Task: estimate the DFT (PBEsol) result for a tetragonal Pb2 S1 Se1(100) slab (space group P4/nmm) (8.5 Å film).
Answer: ionization potential (IP) 4.56 eV

Task: estimate the LAK result for an atomically thin sheet of monoclinic Mo1 S5 Se1 W2 (space group Cm) (2 layers) (remark: doubtful).
Answer: ionization potential (IP) 5.65 eV

Q: What does r2SCAN meta-GGA give for Sb substituting for Sn in a sheet of TiSnSe4 (25% Sb)?
A: The electronic density of states near the Fermi level (within about 0.4 eV) is 0.202 states/eV per atom.

Q: What does HSE06+D3(BJ) give for the (0001) face of quartz (SiO2) (space group P3_121) (9.1 Å film)?
A: The calculated lowest direct bandgap is 5.535 eV.
Experiment gives bulk SiO2 (P42/mnm) an optical gap of 8.75 eV (single crystal, 290 K, optical absorption threshold).

Task: estimate the DFT (PBE) result for a hexagonal N2 Nb1 Ta1(11-20) slab (space group P-6m2) (4.5 Å film).
Answer: electronic density of states near the Fermi level (within about 0.2 eV) 0.706 states/eV per atom

Task: estimate the r2SCAN meta-GGA result for a neutral Na monovacancy in O3-type NaCrS2 (space group R-3m) (28-atom cell).
Answer: average outward relaxation of the first-neighbor shell around the defect 0.011 angstrom and maximum host-atom displacement 0.080 angstrom

Task: estimate the DFT (PBEsol) result for trigonal Cd2 S1 Se1 (space group P3m1).
Answer: cell volume per atom 26.3 Å³ per atom

Q: What does r2SCAN+rVV10 give for a C-for-N substitution (site 1 of 2) in hexagonal B1 N1 (space group P-6m2) (12.5% C)?
A: The total magnetic moment per cell is 1 Bohr magnetons and the largest on-site spin moment is 0.221 Bohr magnetons.

Task: estimate the DFT (PBE) result for a hexagonal Cr1 N1(11-20) slab (space group P-6m2) (4.0 Å film) (remark: doubtful: it includes the strain energy of another functional's geometry).
Answer: specific surface energy 2.61 J m⁻²

Task: estimate the MACE-MPA-0 (machine-learned potential) result for tetragonal Hf2 O8 Ti1 Zr1 (space group P-42m).
Answer: cell volume per atom 11.0 Å³ per atom

Q: What does PBE+D3(BJ) give for a sheet of HfZrSe4 (space group C2/m) (1 layer)?
A: The cleavage energy is 0.44 J m⁻².

Task: estimate the rev-vdW-DF2 result for a neutral Si vacancy (6-fold site) in PdNi3Ge2Si2 (space group Pm) (32-atom cell).
Answer: electronic density of states near the Fermi level (within about 0.4 eV) 0.316 states/eV per atom

Task: estimate the r2SCAN+rVV10 result for a Sb-for-Bi substitution in trigonal Ba1 Bi2 Mg2 (space group P-3m1) (1 in 12) (remark: doubtful: it includes the strain energy of another functional's geometry).
Answer: substitutional energy -0.44 eV

Task: estimate the r2SCAN meta-GGA result for an atomically thin sheet of trigonal Se2 V1 (space group P-3m1) (2 layers) (remark: doubtful).
Answer: work function φ 5.06 eV
Experimentally, Se2 V1 (P-3m1) has a work function of 5 eV (film, 1 layer, 300 K, synchrotron photoemission).

Task: estimate the r2SCAN meta-GGA result for a neutral Sn vacancy (next to 6 Te) in Sn3SeTe2 (space group P-3m1) (24-atom cell, from the pure elements) (remark: doubtful).
Answer: energy of formation 0.42 eV

Q: What does DFT-LDA give for monoclinic Mo2 S1 Se3 (space group Cm)?
A: The hole effective mass (harmonic mean over directions) is 0.849 m0.

Task: estimate the DFT (PBEsol) result for a Ge-for-P substitution in chalcopyrite NaPN2 (space group I-42d) (1 in 8).
Answer: a-axis lattice constant 5.007 angstrom, lattice parameter c 7.110 angstrom, avg. dopant–NN distance (4 neighbors) 1.828 angstrom and per-atom volume change ΔV/V_0 3.070 %

Task: estimate the DFT-LDA result for BaGe3 (space group P63/mmc) (remark: doubtful: the k-mesh, or the interpolation on it, may be too coarse).
Answer: mass per unit volume 6.131 g cm⁻³, mean nearest-neighbor separation 2.760 angstrom, a-axis lattice constant 6.652 angstrom, lattice parameter c 5.021 angstrom and average nearest-neighbor distance around Ge (CN = 10) 3.038 angstrom
In experiments on BaGe3 (P63/mmc), a = 6.829, c = 5.03 Å (293 K, powder XRD).

Task: estimate the PET-MAD-S 1.6 (machine-learned potential) result for tetragonal C2 Hf5 N3 (space group I4/mmm).
Answer: wavenumber of the lowest-lying optical phonon at the Brillouin zone centre (negative if imaginary) 79.59 cm-1

Q: What does HSE06@PBE give for a monoclinic Au1 I3 Rb1(100) slab (space group C2/m) (11.7 Å film)?
A: The ionization potential (IP) is 5.59 eV.

Task: estimate the DFT (PBE) result for Ti2PBr (space group P-6m2).
Answer: electronic density of states near the Fermi level (within about 0.2 eV) 0.628 states/eV per atom, average v_F 2.217 10⁵ m/s, isotropic shear modulus μ (Hill approximation) 57.69 GPa, Hill-averaged Young's modulus 140.3 GPa, elastic constant C11 142.8 GPa and elastic constant C12 53.96 GPa

Task: estimate the DFT-LDA result for a monoclinic As1 Ga2 In1 P2(010) slab (space group Cm) (8.0 Å film).
Answer: CBM depth below vacuum 4.24 eV

Q: What does DFT-LDA give for orthorhombic Ge2 Si2 Ti1 Zr1 (space group F222) (remark: doubtful: it includes the strain energy of another functional's geometry)?
A: The ΔH_mix relative to TiGeSi (F222) and ZrGeSi (F222) is 30.47 meV atom⁻¹.

Q: What does HSE06+D3(BJ) give for an orthorhombic Ge1 N2 Sn1(010) slab (space group Ima2) (11.5 Å film)?
A: The CBM depth below vacuum is 3.56 eV.

Q: What does DFT (PBEsol) give for a monoclinic Ga1 N5 Sc4(110) slab (space group C2/m) (5.9 Å film)?
A: The calculated E_gap is 1.09 eV.

Task: estimate the DFT (PBEsol) result for a trigonal Hg2 Mg1 S1 Te2(11-20) slab (space group P3m1) (6.7 Å film).
Answer: calculated E_gap 1.09 eV

Task: estimate the MACE-MPA-0 (machine-learned potential) result for monoclinic Lu1 O7 Sc1 Si2 (space group C2).
Answer: E_form -3.39 eV/atom

Task: estimate the DFT (PBEsol) result for a rock-salt LaP(001) slab (12.0 Å film).
Answer: specific surface energy 0.69 J m⁻²

Task: estimate the PBE+D3(BJ) result for an atomically thin sheet of ε-InSe (space group P-6m2) (2 layers).
Answer: ionization potential (IP) 5.64 eV

Task: estimate the MACE-MPA-0 (machine-learned potential) result for rhombohedral C1 Hf1 O1 Zr1 (space group R3m) (remark: without LO-TO splitting).
Answer: highest phonon wavenumber at q = 0 (without LO–TO splitting) 499 cm-1

Q: What does PBE+D3(BJ) give for Sb substituting for As (site 1 of 5) in Ga2Al4PAs5 (space group Cm) (1 in 15) (remark: doubtful: it includes the strain energy of another functional's geometry)?
A: The substitutional energy is 0.89 eV.

Task: estimate the r2SCAN meta-GGA result for cubic Ag1 In2 Na3 (space group Fd-3m).
Answer: a-axis lattice constant 13.64 angstrom
Measurements on Ag1 In2 Na3 (Fd-3m) find a = 13.714 Å (diffraction structure determination).